Computed values

## NiFeLuB<sub>2</sub>C (space group I-4m2, tetragonal)
LDA results
maximum atom-resolved spin moment: 0.401 μB
mixing enthalpy with respect to I4/mmm LuNi<sub>2</sub>B<sub>2</sub>C and I4/mmm LuFe<sub>2</sub>B<sub>2</sub>C: 14.68 meV/atom

## HfPtGe2 (space group Pmn21), (100) surface, 5.7 Å film
PET-MAD-S 1.6 (machine-learned potential) results
surface energy γ: 1.45 J/m^2

## CdZn2S2Se (space group P3m1)
PBE results
calculated largest energy gap near the Fermi level: 1.488 eV
calculated energy separation between the highest filled and lowest empty states: 1.488 eV

## Ni<sub>3</sub>CoSi<sub>8</sub> (space group Pm-3m, cubic), gold substituting for nickel, 1 in 6
PET-OMat-S (machine-learned potential) results
substitution energy: 2.24 eV

## Na<sub>3</sub>PN<sub>2</sub>O<sub>6</sub> (space group Imm2, orthorhombic), (010) slab, 5.2 Å film
PBEsol results
valence band maximum below the vacuum level: 5.07 eV

## ZnHgCdTe<sub>3</sub> (space group Imm2, orthorhombic)
Stillinger-Weber (force field) results
G<sub>VRH</sub>: 17.77 GPa
Hill-averaged Young's modulus: 47.21 GPa
Poisson's ratio (Hill): 0.328
longitudinal sound velocity v<sub>l</sub> (polycrystalline): 3.244 km/s
polycrystalline shear wave velocity: 1.641 km/s
Debye temperature Θ<sub>D</sub> from the average sound velocity: 172.7 K

## La<sub>4</sub>N<sub>2</sub>S<sub>3</sub> (space group Pnnm, orthorhombic)
LDA results
calculated lowest direct bandgap: 1.618 eV

## PtPdSi2 (space group Pmc21), Au substituting for Pt, 1 in 8
PBEsol results
unit-cell parameter a: 3.549 Å
cell length b: 5.996 Å
cell length c: 5.573 Å
mean dopant-site bond length (CN = 10): 2.698 Å
ΔV<sub>atom</sub>/V<sub>atom</sub>: 0.800 %

## GaInAlPSb<sub>2</sub> (space group P2<sub>1</sub>, monoclinic), nickel substituting for gallium, 1 in 4
LDA results
remark: doubtful: the moment doesn't fit the electron count, so bands are partly filled on this k-mesh
calculated energy separation between the highest filled and lowest empty states: 0.000 eV

## Cd<sub>3</sub>Sc (space group P6<sub>3</sub>/mmc, hexagonal), (0001) slab, 4.9 Å film
PBE results
remark: doubtful
electronic density of states near the Fermi level (within about 0.2 eV): 1.146 states/eV per atom

## gold, (111) slab, 14.2 Å film
PBE results
WF: 5.20 eV
experiment: work function 5.31 eV (fcc, (111) face)

## rock-salt LuS (space group Fm-3m), Ti substituting for Lu, 1 in 16
r²SCAN results
remark: doubtful
net spin magnetization integrated over the cell: 1.748 μB
maximum atom-resolved spin moment: 1.483 μB

## PtCuSn2 (space group P-3m1), (10-10) surface, 3.5 Å film
RPBE results
WF: 4.08 eV

## Bi<sub>2</sub>Te<sub>2</sub>S (space group R3m, rhombohedral), nanosheet, 2 layers
HSE06@PBE results
remark: doubtful
conduction band minimum below the vacuum level: 3.92 eV

## silicon
Tersoff (force field) results
volume: 20.0 Å^3/atom
experiment: volume 20.02 Å³/atom (298 K, diffraction)

## rutile TiO2 (space group P42/mnm), (001) surface, 5.9 Å film
HSE06 results
calculated E<sub>gap</sub>: 4.29 eV
experiment: bulk TiO2 (rutile, P42/mnm): band gap 3.0 eV (direct)